Computed values

- B20 MnSi: r2SCAN+rVV10 volume per atom 11.8 Å³/atom [experiment: volume 11.82 Å³/atom (diffraction)]
- SrNdSi4 in I-4m2: r2SCAN volume per atom 21.8 Å³/atom
- Cu2BeSiTe4 in I-4: HSEsol volume per atom 24.4 Å³/atom
- Pt2Te3 in R-3m: r2SCAN+rVV10 volume per atom 24.0 Å³/atom [experiment: volume 23.54 Å³/atom (diffraction)]
- Sc2OsPb in P4/mmm: r2SCAN+rVV10 volume per atom 20.4 Å³/atom
- ZrFe3Ge2 in Pmmn: r2SCAN volume per atom 14.7 Å³/atom
- Ti6C5 in P-3m1: PBEsol volume per atom 10.8 Å³/atom
- Ru5Rh4 in R-3m: r2SCAN+rVV10 volume per atom 13.5 Å³/atom